Compound; Symmetry; Case; Theory; Remark; Result; measured
trigonal S2 Ti1; P-3m1, no. 164; -; DFT (LDA); -; "electronic density of states near the Fermi level (within about 0.2 eV) 0.207 states/eV per atom; mean Fermi speed 3.563 10⁵ m/s"; -
AlPO4; I-4; (100) surface, 10.1 Å film; PET-OMAD-S (machine-learned potential); -; surface energy σ 1.0 J/m²; -
orthorhombic Al1 Nb2 O12 Pb4 Sc1; Amm2, no. 38; -; MACE-MPA-0 (machine-learned potential); -; volume per atom 14 Å^3/atom; -
trigonal Si5 Sn1(11-20); P3m1, no. 156; hydrogen-terminated film, 6.0 Å thick; DFT (r2SCAN); -; surface energy referenced to the bulk and molecular H2 0.089 J/m²; -
tetragonal O4 Ti1 Zr1(100); I-4m2, no. 119; 5.9 Å thick; hybrid DFT (HSE06); -; theoretical E_g 4.2 eV; bulk O4 Ti1 Zr1 (alloy, Pbcn): band gap 3.65 eV (diffuse reflectance at room temperature)
trigonal Mo1 S8 Ta1 W2; P3m1, no. 156; neutral native Ta interstitial, vs. pure elements, 36 atoms/cell; optB88-vdW; doubtful: it includes the strain energy of another functional's geometry; defect formation enthalpy ΔH_f 2.7 eV; -
ilmenite CdTiO3; R-3; (10-11) surface, 8.7 Å film; revPBE; -; electron affinity χ 2.9 eV; -
γ-InSe; -; S dopant on a Se site (site 1 of 2), substitution level 1/14; PET-OMat-S+D3(BJ) (machine-learned potential); -; substitution energy -0.2 eV; -